Simulation summary

trigonal Pt$_{9}$Al$_{2}$Ga (space group P-3m1)
functional: DFT-PBEsol
lowest optical phonon frequency at Γ (imaginary shown as negative): 43.76 1/cm

orthorhombic B$_{3}$PAsSb (space group Imm2)
functional: rSCAN
theoretical minimum direct energy gap: 0.682 eV

tetragonal MgCd$_{2}$WN$_{4}$ (space group I-42m)
functional: DFT-PBEsol
stiffness matrix element C13: 110.1 GPa
stiffness matrix element C33: 180.0 GPa
stiffness matrix element C44: 52.18 GPa
ν$_{VRH}$: 0.346
longitudinal sound speed in the polycrystalline material: 5.161 km/s
speed of sound (shear waves, polycrystal): 2.503 km/s

trigonal LaTiNi$_{2}$Ge$_{2}$ (space group P-3m1)
functional: DFT-PBEsol
(ρλ)_ab: 17.70 10⁻¹⁶ Ω m²
out-of-plane (c-axis) ρλ product: 14.75 10⁻¹⁶ Ω m²
ν$_{VRH}$: 0.279
longitudinal sound speed in the polycrystalline material: 5.338 km/s
speed of sound (shear waves, polycrystal): 2.957 km/s
elastic Debye temperature θ$_{D}$: 382.3 K

monoclinic K$_{2}$CdBr$_{2}$Cl$_{2}$ (space group C2/m), biaxial ε$_{∥}$ = -2.25%, (001) plane
functional: DFT (LDA)
lowest optical phonon frequency at Γ (imaginary shown as negative): 62.33 1/cm

L10 iron platinum (space group P4/mmm), at 12 GPa
functional: DFT (LDA)
magnetic moment: 1.49 μ_B/atom
measured: FePt (P4/mmm) at ambient pressure: net moment = 1.7 μB/atom

trigonal Zn$_{3}$Se$_{2}$Te (space group P3m1)
functional: PET-OMAD-S (machine-learned potential)
remark: without LO-TO splitting
top zone-centre optical mode: 234 1/cm

rhombohedral AuIrTe$_{2}$ (space group R-3m)
functional: DFT-HSE06
remark: doubtful: two programs disagree under PBEsol
density ρ: 9.883 g/cm³

AlP (space group P42/mnm), on the lattice of AlAs
functional: SCAN+rVV10
theoretical energy band gap: 2.04 eV
measured: unstrained AlP (phase not stated): band gap = 2.45 eV (approximate)

triclinic ZnSbP (space group P1)
functional: r²SCAN+SOC
atomic volume: 23.0 Å³ per atom

MgLuAlO4 (space group Imma), +2% uniaxial strain along [010], other dimensions held
functional: DFT-PBEsol
remark: without LO-TO splitting
top zone-centre optical mode: 647 1/cm

rhombohedral Ba$_{2}$BN$_{2}$I (space group R-3m)
functional: DFT-PBEsol
zero-frequency electronic refractive index (directional average): 2.040
birefringence (n$_{e}$ − n$_{o}$): 0.062

BaAl2S4 (space group Ama2)
functional: DFT-PBEsol
E$_{form}$: -1.45 eV atom⁻¹

Sr4Te2BrCl3 (space group Cm)
functional: DFT-HSE06
theoretical energy band gap: 3.83 eV

rhombohedral BeCdZn$_{2}$Se$_{4}$ (space group R3m)
functional: DFT-HSE06
theoretical minimum direct energy gap: 2.121 eV

monoclinic Na$_{4}$AuI$_{2}$Cl (space group P2/m)
functional: DFT-PBEsol
isotropic shear modulus μ (Hill approximation): 10.01 GPa
Young's modulus E in the Hill approximation: 25.57 GPa
highest phonon frequency at q = 0 for the cell used in the calculation: 194.4 1/cm
ν$_{VRH}$: 0.278
longitudinal sound speed in the polycrystalline material: 2.773 km/s
speed of sound (shear waves, polycrystal): 1.538 km/s

Hf2RhAu3 (space group P4mm)
functional: HISS
bulk modulus B: 183 GPa

CsNa2RhCl6 (space group R-3), under 6 GPa
functional: DFT-r2SCAN
theoretical minimum direct energy gap: 2.398 eV

Ti3MoAl4 (space group C2/m)
functional: DFT-r2SCAN
density ρ: 4.597 g/cm³
average nearest-neighbour interatomic distance: 2.759 Å
a-axis lattice constant: 9.896 Å
b lattice parameter: 5.533 Å
lattice parameter c: 4.935 Å
conventional-cell β: 111.7 °

HfZrCo2As2 (space group P-4m2)
functional: PET-OMat-S (machine-learned potential)
remark: without LO-TO splitting
top zone-centre optical mode: 263 1/cm

tetragonal CrCo$_{4}$ (space group I4/m)
functional: PET-OMat-S (machine-learned potential)
E$_{form}$: 0.06 eV atom⁻¹

monoclinic Ba$_{2}$LaBiO$_{6}$ (space group C2/m)
functional: PBEsol+D3
atomic volume: 16.8 Å³ per atom

L12 Pd$_{3}$Ag, biaxial ε$_{∥}$ = -1.5%, (001) plane
functional: DFT-PBEsol
lowest optical phonon frequency at Γ (imaginary shown as negative): 143.7 1/cm

orthorhombic Cd$_{2}$Gd$_{2}$NiPtGe$_{4}$ (space group C222)
functional: SevenNet-l3i5 (machine-learned potential)
speed of sound (shear waves, polycrystal): 1.536 km/s
elastic Debye temperature θ$_{D}$: 191.7 K